compound, symmetry, functional, remark, result, observed
Ti2Pd9Bi, "P4/mmm, #123", r2SCAN, -, incompressibility 170 GPa, -
PaSc3Ru3, "R3m, #160", r2SCAN, -, unscreened plasma energy of the conduction electrons 1.50 eV; smallest principal value of unscreened ħω_p 1.41 eV; lowest plasmon energy 13.48 eV; αs (opaque sample) 45 %; T_vis of a 10 nm film 17 %; hyperbolic bandwidth 0.00 eV, -
CeScO3, "Pnma, #62", r2SCAN+U, -, net magnetization 0.00 Bohr magnetons per atom, -
InCrBr6, "C2, #5", HSE06, -, computed band gap Eg 3.18 eV, -
La4PdPt, "P4/mcc, #124", r2SCAN, -, shear modulus μ 11.6 GPa; Young's modulus 32.4 GPa; negative ratio of transverse to axial strain 0.39; volumetric mass density 8.05 g/cc; hydrostatic bulk modulus 49.7 GPa; elastic anisotropy (universal index) 0.48, -
Li7FeO5F, P1, r2SCAN+U, -, net magnetization 0.00 Bohr magnetons per atom, -
CrS2, "Fd-3m, #227", r2SCAN, -, 3d orbital population per Cr atom (occupied states) 4.8; occupied Cr 3d band center relative to the Fermi level -2.24 eV; 3p orbital population per S atom (occupied states) 4.4; occupied S 3p band center relative to the Fermi level -2.74 eV, -
Ni5ZnGa2, "Cmmm, #65", r2SCAN, "metallic, and in good metals electrons carry most of the heat", bulk-to-shear modulus ratio 2.19; longitudinal elastic wave velocity (vl) 5.77 km s⁻¹; sound velocity vT (shear mode) 3.08 km s⁻¹; average acoustic velocity 3.44 km s⁻¹; Debye characteristic temperature 455 K; minimum lattice thermal conductivity 1.3 W m-1 K-1, -
K3Nd3P4S16, "C2/c, #15", r2SCAN+rVV10, -, cell volume per atom 26.6 Å3/atom, "volume = 26.52 Å³/atom (220 K, diffraction)"
SrHgGeSe4, Ama2, HSE06, -, "computed smallest direct gap 1.98 eV; computed fundamental gap including spin–orbit effects 1.94 eV; computed direct gap Eg,dir with spin-orbit coupling included 1.94 eV", "band gap = 2.42 eV (powder), optical gap = 2.42 eV (at an unstated temperature)"
LiRuO4, "Cmcm, #63", r2SCAN, -, ratio of absorption cross-section to particle volume for a small sphere suspended in water at wavelengths of 400 to 700 nm 2.4 μm²/μm³; ratio of absorption cross-section to particle volume for a small sphere suspended in water at wavelengths of 700 to 1350 nm 0.15 μm²/μm³, -
CrRh6Al, "P4/mmm, #123", r2SCAN, "metallic, and in good metals electrons carry most of the heat", bulk-to-shear modulus ratio 1.93; longitudinal elastic wave velocity (vl) 6.14 km s⁻¹; sound velocity vT (shear mode) 3.40 km s⁻¹; average acoustic velocity 3.79 km s⁻¹; Debye characteristic temperature 473 K; minimum lattice thermal conductivity 1.3 W m-1 K-1, -
perovskite MgCoH3, -, r2SCAN shifted to the HSE06 gap, -, energy at which direct absorption first reaches 10 per micrometre 3.66 eV; optical absorption coefficient for vertical transitions at a wavelength of 589 nm 0.00 per μm; maximum theoretical PV efficiency for a 0.5-micrometer-thick absorber (direct absorption only) 0.9 %, -
LiSbS2, "C2/c, #15", r2SCAN, -, mean Bader basin volume V_Bader of Li 4.1 Å^3; mean Bader basin volume V_Bader of Sb 21.3 Å^3; mean Bader basin volume V_Bader of S 30.4 Å^3, -
V3FeRu4, "R-3m, #166", r2SCAN, -, ratio of absorption cross-section to particle volume for a small sphere suspended in water at wavelengths of 400 to 700 nm 6.7 μm²/μm³; ratio of absorption cross-section to particle volume for a small sphere suspended in water at wavelengths of 700 to 1350 nm 2.7 μm²/μm³, -
Sr3ScSn2O9, P-3m1, r2SCAN, -, 3d orbital population per Sc atom (occupied states) 1.3; occupied Sc 3d band center relative to the Fermi level -2.34 eV; 5s orbital population per Sn atom (occupied states) 0.6; occupied Sn 5s band center relative to the Fermi level -6.27 eV; 5p orbital population per Sn atom (occupied states) 0.9; occupied Sn 5p band center relative to the Fermi level -3.58 eV, -
ScPd7P2, "I4/mmm, #139", r2SCAN, -, ρλ along the worst axis 26.0 ×10⁻¹⁶ Ω m², -
ScTi2S4, "C2/m, #12", r2SCAN, -, N(EF) 0.42 per eV per atom, -
Sc5Re24, I-43m, r2SCAN, -, mean Bader basin volume V_Bader of Sc 9.6 Å^3; mean Bader basin volume V_Bader of Re 17.0 Å^3, -
Li2BaNpF8, "C2, #5", r2SCAN, -, E_f -3.77 eV per atom, -
Ca3Ir3Ge8, "C2/m, #12", r2SCAN, -, cell volume per atom 18.4 Å3/atom, -
Li4CrPo3O12, "P2, #3", r2SCAN, -, E_f -1.42 eV per atom, -
Ni2Pd9Bi, "P4/mmm, #123", r2SCAN, -, mean net atomic charge of Ni from Bader analysis 0.36 e; mean net atomic charge of Pd from Bader analysis -0.16 e; mean net atomic charge of Bi from Bader analysis 0.70 e, -
Ba2HoPaO6, Fm-3m, r2SCAN, -, n-type DOS effective mass 42 m_0; conduction-band effective DOS at room temperature 6.9e+21 cm^-3; energy separation between the two lowest conduction bands 0.53 eV; effective hole mass 1.0 m_0; hole DOS effective mass 12 m_0; NV (300 K) 1e+21 cm^-3, -
C10H13ClN6O3, P-1, r2SCAN+rVV10, -, n-type DOS effective mass 7.5 m_0; conduction-band effective DOS at room temperature 5.2e+20 cm^-3; energy separation between the two lowest conduction bands 0.26 eV; effective hole mass 14 m_0; hole DOS effective mass 11 m_0; NV (300 K) 9.5e+20 cm^-3, -
SrCo2Al3, "Cmcm, #63", r2SCAN, -, fractional change in magnetic moment per fractional change in volume 1.54; hydrostatic bulk modulus 84.6 GPa, -
Pb3O2(CO3), Pnma, r2SCAN+rVV10, -, hole eff. mass (b direction) 1.4 m_0; hole effective mass along the a axis 1.7 m_0; mh* (∥ c) 7.0 m_0, -
ordered SnTe0.5S1.5, "C2/m, #12", r2SCAN+rVV10, -, incompressibility 32 GPa, -
CaLa3As4, "Pm-3m, #221", r2SCAN+rVV10, -, incompressibility 65 GPa, -
K3TlCl6, P21/c, r2SCAN+rVV10, -, n-type DOS effective mass 1.6 m_0; conduction-band effective DOS at room temperature 4.9e+19 cm^-3; energy separation between the two lowest conduction bands 0.04 eV; effective hole mass 14 m_0; hole DOS effective mass 15 m_0; NV (300 K) 1.4e+21 cm^-3, -
HfTiAu2, P4mm, r2SCAN, -, 5d orbital population per Hf atom (occupied states) 3.1; occupied Hf 5d band center relative to the Fermi level -2.19 eV; 3d orbital population per Ti atom (occupied states) 2.9; occupied Ti 3d band center relative to the Fermi level -1.51 eV; 5d orbital population per Au atom (occupied states) 9.6; occupied Au 5d band center relative to the Fermi level -5.21 eV, -
La6InSe5, C2/m, r2SCAN+rVV10, -, lightness (L*) 63; CIELAB a* -6; colour coordinate b* 13; chroma C* 15, -